Calculated properties

* ordered Bi2S1.5Te1.5 [No. 10]: HSE computed direct gap Eg,dir 0.515 eV; vs experiment: Bi2S1.5Te1.5 (alloy, R-3m): band gap 0.2 eV (ARPES at 10-80 K)